[r2SCAN+D3(BJ)] triclinic C28H30O2S2 (#2): volume = 9.2 Å³/atom [experiment: volume 9.95 Å³/atom (293 K, diffraction)]
[PET-OMAD-S (machine-learned potential)] hexagonal ordered Ge1.5Si1.5N4 (#174): volume = 11.4 Å³/atom
[HSE06] stannite copper cadmium germanium selenide, (100) biaxial strain, ε = -1.5%: volume = 23.1 Å³/atom
[PBEsol] orthorhombic FePdB2 (#74), alternating spin-up and spin-down (100) planes: volume = 8.9 Å³/atom
[rVV10] cubic argon (Ar) (#229), at 2 GPa: volume = 28.4 Å³/atom
[PBEsol+U] RbFeO6I (P312), at 5 GPa (remark: doubtful): volume = 14.6 Å³/atom
[PBEsol] B1 carborundum: volume = 8.2 Å³/atom [experiment: SiC (R3m): volume 10.33 Å³/atom (diffraction)]
[HSE06] rhombohedral Pb2SiC (#160): volume = 21.6 Å³/atom
[rev-vdW-DF2] trigonal SiSb4Te7 (#164), (0001) biaxial strain, ε = +1.2%: volume = 31.6 Å³/atom
[PBEsol] tetragonal PbZnSe2 (#122): volume = 25.5 Å³/atom
[PBEsol] orthorhombic TlPbBr3 (#62): volume = 32.0 Å³/atom
[r2SCAN+SOC] tetragonal Sc3Cu2Cd (#123): volume = 18.5 Å³/atom
[PBEsol] orthorhombic tantalum monoarsenide (TaAs) (#63): volume = 16.7 Å³/atom
[WC] PtZr3S6Se2 (R-3m): volume = 22.3 Å³/atom
[MACE-MPA-0 (machine-learned potential)] tetragonal ordered TiGe0.5Si0.5O4 (#82): volume = 9.4 Å³/atom
[PBEsol] monoclinic Sc2Fe2CoAl (#12), (100) biaxial strain, ε = -1%: volume = 14.0 Å³/atom
[PBEsol] tetragonal Cr8Ir (#139), uniaxial strain ε = -3% along [001]: volume = 11.4 Å³/atom
[r2SCAN] rhombohedral Ga2Al2B3As7 (#160), at 5 GPa: volume = 17.9 Å³/atom
[PET-OMat-S (machine-learned potential)] cubic MnCo2Al (#221): volume = 11.6 Å³/atom
[PBEsol] orthorhombic Cu2CdGeS2Te2 (#42), uniaxial strain ε = +0.75% along [001]: volume = 23.5 Å³/atom
[PBEsol] rhombohedral Be2Zn3Se3Te2 (#160), at 1 GPa: volume = 22.0 Å³/atom
[rigid-ion Morse (force field)] SrTi3O7 (P21/m), +1% uniaxial strain along [100]: volume = 12.7 Å³/atom
[HSE06] rhombohedral Sc4CoCu2Ga (#166): volume = 17.1 Å³/atom
[PET-OMat-S (machine-learned potential)] orthorhombic NbSn2 (#70): volume = 22.8 Å³/atom [experiment: volume 22.19 Å³/atom (diffraction)]